According to mBEEF, tetragonal Na2RaSnSe4 [I-42m] has an effective mass of electrons of 0.35 mₑ.
According to PET-MAD-S 1.6 (machine-learned potential), InAsO3 [R3m] (remark: without LO-TO splitting) has a highest-frequency Γ mode without LO–TO splitting of 763 cm⁻¹.
At the vdW-DF-cx level, HgSnAsSb [I212121] shows an average DOS within approximately ±0.2 eV of the Fermi level of 0.064 states/eV per atom.
According to DFT (PBEsol), orthorhombic KCuCdS2 [Cmme] (remark: doubtful) has a direction-averaged hole mass mh (harmonic mean) of 1.127 mₑ.
According to PET-MAD-S 1.6 (machine-learned potential), monoclinic AgIn [P21/m] has an atomic volume of 20.8 Å3/atom.
At the AM05 level, Hf2ZrCo3Ni3Ga3 [Imm2] (remark: doubtful: it includes the strain energy of another functional's geometry) shows a ΔEf of -0.53 eV/atom.
According to DFT (r2SCAN), orthorhombic Zr3VN4 [Pmm2] has a ΔEf of -1.62 eV/atom.
According to hybrid DFT (HSE06), monoclinic Ga5NPAs3 [Cm] has a calculated bandgap of 0.62 eV.
At the DFT (r2SCAN) level, hexagonal MgTi4AlC2 [P-6m2] shows an atomic volume of 14.6 Å3/atom.
At the BEEF-vdW level, monoclinic NiAg4Sn [C2/m] shows a ΔEf of 0.08 eV/atom.
At the hybrid DFT (HSE06) level, trigonal SrInFeF6 [P3m1] (constrained to the BaInFeF6 lattice) shows a calculated bandgap of 2.31 eV.
At the HISS+SOC level, tetragonal Ga5P2As2Sb [I-4m2] shows a calculated min. direct gap of 1.457 eV.
According to DFT (PBEsol), cubic thorium dioxide [Fm-3m] (uniaxial strain ε = -0.75% along [111]) (remark: without LO-TO splitting) has a highest-frequency Γ mode without LO–TO splitting of 454 cm⁻¹. Measurements on unstrained ThO2 (Fm-3m) find a highest zone-centre phonon of 465.7 cm⁻¹ (Raman).
According to DFT (PBEsol), hexagonal Zr2CdZn6 [P6/mmm] has a B0 of 93 GPa.
According to DFT (PBEsol), rhombohedral SnGe4Se4Te [R3m] (under biaxial strain of +1.5% in the (0001) plane, other dimensions fixed) has a strain energy Es of 4.168 meV atom⁻¹ and a mean in-plane stress (negative in compression) of 1.831 GPa.
At the hybrid DFT (HSE06) level, rhombohedral Sn2Zn3O5 [R3m] shows a ΔEf of -1.15 eV/atom.
At the DFT (PBEsol) level, monoclinic AlPS2Se2 [C2] shows an effective mass of electrons of 0.61 mₑ.
According to DFT (PBEsol), orthorhombic La2InTe [Cmcm] has a lowest q = 0 optical phonon frequency ν_opt (minus sign if imaginary) of 32.55 cm⁻¹.
According to MACE-MPA-0 (machine-learned potential), trigonal Mg2HgZn3Te6 [P3m1] has an elastic stiffness c44 of 13.35 GPa, a Poisson's ratio (Hill) of 0.322, a longitudinal sound velocity vl (polycrystalline) of 3.426 km s⁻¹, a polycrystalline transverse sound velocity of 1.754 km s⁻¹ and a Debye characteristic temperature from elastic data of 183.3 K.
At the DFT (r2SCAN) level, rhombohedral K2PbSe2O8 [R-3m] (under biaxial strain of -2.4% in the (11-20) plane, other dimensions fixed) (remark: without LO-TO splitting) shows a highest-frequency Γ mode without LO–TO splitting of 906 cm⁻¹.
According to PET-MAD-S 1.6 (machine-learned potential), tetragonal NbWRhAl [P4mm] has a ΔEf of -0.33 eV/atom.
According to PET-OMAD-S (machine-learned potential), MgRh5 [R32] (at 12 GPa) has an atomic volume of 13.1 Å3/atom.
According to PET-OMat-S (machine-learned potential), tetragonal Sc4RuIr3 [I4/mmm] has a polycrystalline shear modulus in the Voigt-Reuss-Hill approximation of 76.45 GPa, a polycrystalline Young's modulus (Hill) of 198.1 GPa, an elastic stiffness c11 of 260.9 GPa, an elastic stiffness c12 of 118.6 GPa, an elastic stiffness c13 of 103.8 GPa and an elastic stiffness c33 of 277.6 GPa.
At the LDA+U level, tetragonal CsNaCdS2 [I-4m2] shows a Debye characteristic temperature from elastic data of 213.6 K.